Simulation summary

| Crystal | Space group | Functional | Result | expt. |
|---|---|---|---|---|
| layered antiperovskite Br<sub>3</sub>Li<sub>7</sub>O<sub>2</sub> | - | r²SCAN | in-plane (ab) electron effective mass 0.47 mₑ; electron effective mass m<sub>e</sub>* along the c direction 0.51 mₑ | - |
| AgInMn<sub>2</sub>Se<sub>4</sub> | I-42m, tetragonal | r²SCAN+rVV10 | hull distance 13 meV/atom; energy of cohesion 3.64 eV atom⁻¹; ρ<sub>calc</sub> 5.18 g cm⁻³ | - |
| AgBiCl<sub>6</sub>Cs | C2, monoclinic | r²SCAN+rVV10 | electron effective mass m<sub>e</sub>* along the b direction 22 mₑ; electron effective mass along a 27 mₑ | - |
| ordered In<sub>0.5</sub>Al<sub>0.5</sub>P | P-4m2, tetragonal | r²SCAN shifted to the HSE06 gap | ordinary refractive index at 589 nm 3.11; refractive index n<sub>c</sub> at 589 nm 3.13 | In0.5Al0.5P (alloy, F-43m): refractive index = 2.9251 (film, at 1735.21 nm, spectroscopic ellipsometry at 1.735 µm) |